Computed values

Calculations on Ga3PAs2 (space group C2/c) with GFN1-xTB (tight binding) yield a volume of 19 Å³ per atom.
With PET-OMat-S (machine-learned potential), we obtain for Nb4TiC5 (space group R-3m) a volume of 11 Å³ per atom.
With non-SCC DFTB+LJ (tight binding), we obtain for Chevrel-phase Mo3S4 (under 3 GPa pressure) (remark: doubtful: it relaxed to a cell whose proportions differ from the given one's by over 8%) a volume of 21 Å³ per atom. Experiment gives Mo3S4 (R-3) at ambient pressure a volume of 18.99 Å³/atom (diffraction).
Calculations on Sc2Zn5Hg (space group Amm2) with MACE-MPA-0 (machine-learned potential) yield a volume of 17 Å³ per atom.
With r²SCAN, we obtain for In4GaScN6 (space group P3) a volume of 15 Å³ per atom.
With PBEsol, we obtain for monoclinic copper germanium sulfide (space group Cc) a volume of 18 Å³ per atom.
With PET-OMAD-S (machine-learned potential), we obtain for CsSbSeTe (space group R3m) a volume of 35 Å³ per atom.
With PBEsol, we obtain for Tl3Bi (space group P63/mmc) a volume of 33 Å³ per atom.
Calculations on HgAg4 (space group Immm) with PBEsol yield a volume of 17 Å³ per atom.
With r²SCAN, we obtain for RbAlBiH (space group R3m) a volume of 29 Å³ per atom.
With EAM (force field), we obtain for AgAl7 (space group Fm-3m) a volume of 17 Å³ per atom.
Calculations on Pb3Mg5S8 (space group P3m1) with r²SCAN yield a volume of 27 Å³ per atom.
Calculations on ScFe6Ge4 (space group R-3m) (FM configuration) with PBEsol yield a volume of 13 Å³ per atom.
With PBEsol, we obtain for Fe3CuPtNi7 (space group Pmmm) a volume of 11 Å³ per atom.
Calculations on Zr2TaVGe2 (space group Immm) with MACE-MPA-0 (machine-learned potential) yield a volume of 18 Å³ per atom.
With PET-MAD-S 1.6 (machine-learned potential), we obtain for Hf5Ga2N3 (space group R-3m) a volume of 15 Å³ per atom.